DFT results

formula & symmetry & case & theory & remark & result & experiment \\
\hline
C2 Hf1 Si1 & #156 & - & DFT-PBEsol & - & calculated largest E$_{g}$ near the Fermi energy 1.058 eV; calculated E$_{LUMO}$ − E$_{HOMO}$ 1.058 eV & - \\
ordered Mg$_{0.5}$Zn$_{0.5}$O & #123 & biaxially strained by -0.75% in the (001) plane & DFT-PBEsol & - & calculated largest E$_{g}$ near the Fermi energy 1.668 eV; calculated E$_{LUMO}$ − E$_{HOMO}$ 1.668 eV & Mg0.5Zn0.5O (alloy): band gap 4.5 eV (film, metastable solid solution) \\
Cd1 Ge1 Se2 & #160 & sheet, 1L & DFT (r2SCAN) & doubtful: it includes the strain energy of another functional's geometry & enthalpy of formation -0.22 eV atom⁻¹ & - \\
ordered In$_{0.5}$Ga$_{0.5}$P$_{0.5}$As$_{0.5}$ & #160 & O substituting for P (next to 1 Ga and 3 In), on 1 of 8 sublattice sites & DFT-PBE & - & calculated E$_{LUMO}$ − E$_{HOMO}$ 0.000 eV & - \\
AlNbO4 & Cmmm & N substituting for O (next to 1 Al and 2 Nb), 1 in 16 & DFT (LDA) & - & a 6.360 Å; b-axis length 6.467 Å; cell parameter along the c axis 2.962 Å; average distance from the impurity site to the 3 nearest atoms 1.963 Å; change in cell volume per atom 0.649 % & - \\
CdZn5O6 & P3m1 & - & DFT (LDA) & - & polycrystalline shear modulus in the Voigt-Reuss-Hill approximation 35.20 GPa; Young's modulus (Voigt–Reuss–Hill average) 97.95 GPa; C11 196.8 GPa; C12 124.2 GPa; C13 118.4 GPa; C33 239.6 GPa & - \\
ordered CdSe$_{0.5}$Te$_{0.5}$(11$\bar{2}$0) & #156 & 6.8 Å thick film & HSE06@PBE & - & calculated band-gap energy 2.32 eV & - \\
Co1 Ge1 Ni1 Si1 & - & (001) film, about 9 Å thick, orientation given in the ordered crystal's axes, with iridium in place of the outermost cobalt & DFT (r2SCAN) & - & N(E) within ~0.2 eV of E$_{F}$ 0.294 states/eV per atom & - \\
GeSiO4 & I41md & - & DFT-PBEsol & - & calculated E$_{g}$^dir 3.025 eV & - \\
LiAuS & Fddd & neutral Li vacancy, 24-atom cell, from the pure elements & DFT-PBE & - & formation enthalpy 2.65 eV & - \\
MoTa2VO8 & Cm & - & DFT-PBE & doubtful: the cell and its end members may not have kept one structure & mixing energy relative to MoV$_{3}$O$_{8}$ and MoTa$_{3}$O$_{8}$ in the Cm structure -37.78 meV per atom & - \\
titanium silicide (TiSi) & #65 & (100) surface, 7.2 Å thick film & DFT-PBEsol & - & mean nearest-neighbour distance 2.616 Å; slab thickness between the outermost nuclei 5.465 Å; smallest interatomic separation 2.585 Å & - \\
wurtzite AlP & P63mc & (10-10) surface, 10.0 Å film & HSE06@PBE & - & E$_{vac}$ − E$_{VBM}$ 6.15 eV & - \\
ordered K$_{0.25}$Rb$_{0.75}$TaO$_{3}$ & #8 & - & DFT-PBEsol & - & ρ 6.157 g/cm³; mean nearest-neighbour distance 2.079 Å; a 9.620 Å; b-axis length 8.486 Å; cell parameter along the c axis 8.038 Å; cell angle beta (conventional cell) 95.32 degrees & - \\
beta-BiF$_{3}$ & - & - & DFT-PBEsol & doubtful: it includes the strain energy of another functional's geometry & enthalpy of formation -2.45 eV atom⁻¹ & formation enthalpy -899.6 kJ/mol, or -2.331 eV/atom (solution calorimetry) \\
ordered CdZr$_{0.5}$Ti$_{0.5}$O$_{3}$ & #146 & - & hybrid DFT (HSE06) & doubtful: it includes the strain energy of another functional's geometry & mixing energy relative to CdZrO$_{3}$ and CdTiO$_{3}$ in the R32 structure -1.152 meV per atom & - \\
ordered Ga$_{0.25}$Al$_{0.75}$As$_{0.5}$Sb$_{0.25}$P$_{0.25}$ & #6 & - & SevenNet-0 (machine-learned potential) & - & polycrystalline shear modulus in the Voigt-Reuss-Hill approximation 27.42 GPa; Young's modulus (Voigt–Reuss–Hill average) 72.07 GPa; highest Γ-point phonon frequency of the simulation cell 361.6 cm-1; mixing energy relative to GaAl$_{3}$As$_{2}$Sb$_{2}$ and GaAl$_{3}$As$_{2}$P$_{2}$ in the Pm structure 10.78 meV per atom; Voigt-Reuss-Hill Poisson ratio ν$_{VRH}$ 0.314; calculated Vickers hardness (empirical relation) 4.141 GPa & - \\
stishovite (SiO$_{2}$) & - & (101) surface, 9.0 Å thick film & rVV10 & - & calculated band-gap energy 3.72 eV & bulk SiO2 (P42/mnm): optical gap 8.75 eV (single crystal, 290 K, optical absorption threshold) \\
rocksalt CaTe(110) & #225 & 8.9 Å thick film & DFT-PBEsol & - & E$_{vac}$ − E$_{VBM}$ 4.43 eV & - \\
ordered Ga$_{0.5}$In$_{0.5}$P & #12 & Se substituting for P, on 1 of 18 sublattice sites & DFT-PBE & - & N(E) within ~0.4 eV of E$_{F}$ 0.433 states/eV per atom & - \\
Al7P4As3 & R3m & Sn substituting for P (site 1 of 4), 25% Sn & DFT-PBE & - & a 3.985 Å; cell parameter along the c axis 70.62 Å; average distance from the impurity site to the 4 nearest atoms 2.698 Å; change in cell volume per atom 5.247 % & - \\
Bi3 Sb1 Te6 & #8 & sheet, layer count 2 & r²SCAN+D4 & - & calculated band-gap energy 0.69 eV & - \\
Janus SnSSe & #156 & sheet, layer count 4 & PBE+D3 & - & m$_{h}$* (harmonic average over directions) 0.400 m0 & - \\
tungsten molybdenum silicide (W$_{2}$MoSi$_{6}$) & #12 & (100) surface, 3.9 Å thick film & DFT-PBEsol & - & N(E) within ~0.2 eV of E$_{F}$ 1.095 states/eV per atom & - \\
yttrium aluminum silicide (Y$_{2}$AlSi$_{2}$) & #71 & (100) surface, 12.2 Å thick film & DFT-PBE & - & surface energy per unit area 1.40 J/m2 & - \\
ordered Mg$_{0.2}$Cd$_{0.8}$Se$_{0.4}$Te$_{0.6}$(100) & #119 & 4.5 Å thick film & vdW-DF & - & conduction band minimum below the vacuum level 3.24 eV & - \\
ordered W$_{0.5}$Mo$_{0.5}$S$_{1.75}$Te$_{0.25}$ & #1 & P substituting for S (site 7 of 7), on 1 of 14 sublattice sites & rVV10 & - & calculated largest E$_{g}$ near the Fermi energy 0.572 eV; calculated E$_{LUMO}$ − E$_{HOMO}$ 0.000 eV & - \\
tantalum oxide (Ta$_{2}$O$_{5}$) & #55 & Zr substituting for Ta, on 1 of 8 sublattice sites & DFT-PBEsol & - & net spin magnetic moment per cell 1 Bohr magnetons; largest local magnetic moment (spin contribution) 0.091 Bohr magnetons & - \\
ordered In$_{0.5}$Al$_{0.5}$As & #1 & Ti substituting for In (site 2 of 3), on 1 of 6 sublattice sites & DFT-PBEsol & doubtful & calculated E$_{LUMO}$ − E$_{HOMO}$ 0.000 eV & - \\
Sn4SSe2Te & Pm & - & rev-vdW-DF2 & - & cell volume per atom 28.1 Å³ per atom & - \\
Hf2Ti2C3N & R-3m & P substituting for C (next to 6 Hf), 16.7% P & DFT (r2SCAN) & - & N(E) within ~0.4 eV of E$_{F}$ 0.254 states/eV per atom & - \\
2H-GaAs(10$\bar{1}$0) & - & 10.4 Å thick film & DFT-PBEsol & - & mean nearest-neighbour distance 2.432 Å; slab thickness between the outermost nuclei 8.646 Å; smallest interatomic separation 2.377 Å & - \\